Simulation summary

crystal  symmetry  case  observed  functional  result
Ga3AsSb2  Cm  -  -  PBE  cell length a 7.421 angstrom; lattice parameter b 12.86 angstrom; c-axis lattice parameter 4.295 angstrom
α-hafnium(10-10) surface  -  d_slab = 8.2 Å  bulk Hf (P63/mmc): band gap 0 eV (a metal, no gap)  PBEsol  calculated energy gap 0.00 eV
Cd2SeTe  Cm  -  -  PBEsol  cell length a 7.707 angstrom; lattice parameter b 4.449 angstrom; c-axis lattice parameter 7.709 angstrom; volumetric mass density 5.749 g cm⁻³; mean nearest-neighbour (NN) spacing 2.681 angstrom; average bond length from Te to its 4 closest atoms 2.783 angstrom
ZnMgSiGeO6  R3  neutral V_Ge, 40-atom supercell  -  r²SCAN  total spin magnetic moment of the cell 4 μ_B; maximum spin magnetic moment on a single atom 0.518 μ_B
PbPTe3  R-3  ultrathin sheet, number of layers: 1  -  rev-vdW-DF2  CBM depth below vacuum 4.28 eV
TiCuSb  P63/mmc  Nb substituting for Ti, 1 in 12  -  PET-MAD-S 1.6 (machine-learned potential)  ΔE_sub 0.75 eV
C15 ZrZn2  Fd-3m  Y substituting for Zr, 1 in 8  -  r²SCAN  DOS near EF (about ±0.4 eV) 0.903 states/eV per atom
AlZr2N MAX phase(10-10) surface  -  d_slab = 14.0 Å  -  AM05  vacuum work function 3.18 eV